Computed values

Q: What does GGA-PBE give for RuMo2Pd (space group P4/mmm) (on the lattice of RuFe2Pd)?
A: The density of states within about 0.4 eV of the Fermi level is 1.291 states/eV per atom.

Q: What does rVV10 give for GeCr2SiTe6 (space group R3)?
A: The theoretical band gap is 0.36 eV.

Q: What does GGA-PBE give for TiO$_2$ (space group P3$_1$21, No. 152) (uniaxial [0001] strain of -1%)?
A: The volume is 20.1 Å³/atom.
In experiments on unstrained TiO2 (P42/mnm), the volume is 10.41 Å³/atom (diffraction).

Q: What does LDA (VWN) give for c-ZrO$_2$?
A: The hole mass (harmonic mean over directions) is 0.716 m_e.

Task: estimate the optB88-vdW result for 2H-WSSe ((0001)-plane biaxial strain: -1%).
Answer: mean electron mass 0.51 m_e

Task: estimate the GGA-PBEsol result for SnZrN$_2$ (space group Ima2, No. 46).
Answer: volume 16.9 Å³/atom

Task: estimate the GGA-PBE result for RuNiSi$_2$ (space group Pmn2$_1$, No. 31) (in the RuNiGe$_2$ lattice).
Answer: mean distance to the nearest neighbour 2.424 Å and mean distance from the Si site to its 8 nearest neighbours 2.562 Å

Task: estimate the SCAN result for TiN (space group P63/mmc).
Answer: density of states within about 0.2 eV of the Fermi level 0.349 states/eV per atom

Q: What does GGA-PBE give for CaHoPd$_2$ (space group Fm$\bar{3}$m, No. 225) ((001)-plane biaxial strain: +3%) (remark: not the ground state; doubtful)?
A: The density of states at the Fermi level is 7.948 states/eV per atom.

Q: What does HSEsol give for an isolated sheet of SbNbC$_2$ (in the SbVC$_2$ lattice) (remark: doubtful)?
A: The ionization energy is 6.59 eV.

Q: What does PET-OMAD-S (machine-learned potential) give for Be$_2$Ta (space group Fd$\bar{3}$m, No. 227) (at a pressure of 3 GPa) (remark: without LO-TO splitting)?
A: The top optical phonon is 630 cm-1.

Q: What does GGA-PBE give for Nb10FeBi4Sb (space group I422)?
A: The largest spin moment on one atom is 2.140 μB.

Task: estimate the LAK result for Ta3VW2N6 (space group Pmm2) (remark: doubtful: it includes the strain energy of another functional's geometry).
Answer: energy of formation -0.88 eV/atom

Q: What does vdW-DF-cx give for an isolated sheet of VWSe$_4$?
A: The work function is 5.50 eV.

Task: estimate the GGA-PBE result for Mo3Ag (space group P2/m).
Answer: density of states within about 0.2 eV of the Fermi level 0.720 states/eV per atom

Task: estimate the GGA-PBE result for KNbO3 (space group Pm-3m).
Answer: lowest optical phonon at the zone centre (negative if imaginary) -233.3 cm⁻¹

Q: What does DFT-LDA give for Nb$_2$MnB$_2$ (space group P4/mbm, No. 127) (magnetic ordering: ferromagnetic)?
A: The density of states within about 0.2 eV of the Fermi level is 0.577 states/eV per atom, the spin polarisation near the Fermi level is 21.01 % and the largest spin moment on one atom is 0.326 μB.

Task: estimate the MACE-MPA-0 (machine-learned potential) result for CoNi$_3$Si$_8$ (space group C2/m, No. 12) ((010)-plane biaxial strain: +1.5%).
Answer: volume 13.5 Å³/atom

Task: estimate the GGA-PBEsol result for NbRuO$_4$ (space group Cmmm, No. 65) ((010)-plane biaxial strain: -0.5%).
Answer: density of states within about 0.2 eV of the Fermi level 0.686 states/eV per atom, energy relative to the unstrained cell 1.278 meV/atom and mean in-plane stress, positive in tension -3.362 GPa

Q: What does GGA-PBE give for hcp Au ((11$\bar{2}$0)-plane biaxial strain: +1%)?
A: The density of states within about 0.2 eV of the Fermi level is 0.307 states/eV per atom, the energy relative to the unstrained cell is -1.088 meV/atom and the mean in-plane stress, positive in tension is -0.254 GPa.

Q: What does GGA-PBE give for Hf$_3$Zr$_3$N$_4$ (space group C2/m, No. 12) (uniaxial [001] strain of +3%)?
A: The lattice constant a is 15.64 Å, the lattice constant b is 3.230 Å, the lattice constant c is 5.790 Å, the density is 9.895 g/cm³, the mean distance to the nearest neighbour is 2.280 Å and the shortest distance from Zr to its first shell of neighbours is 2.274 Å.

Q: What does r²SCAN give for HfTiSbP (space group P3m1) (P3m1 order with 25% unlike pairs)?
A: The density of states within about 0.4 eV of the Fermi level is 0.343 states/eV per atom and the energy relative to the P63mc order is 3.113 meV/atom.

Q: What does GGA-PBE give for ZrWS$_8$ (space group P422, No. 89)?
A: The volume is 19.3 Å³/atom.

Q: What does SevenNet-0 (machine-learned potential) give for Cu$_2$NF (space group P$\bar{4}$m2, No. 115) (uniaxial [110] strain of +1.2%)?
A: The volume is 11.9 Å³/atom.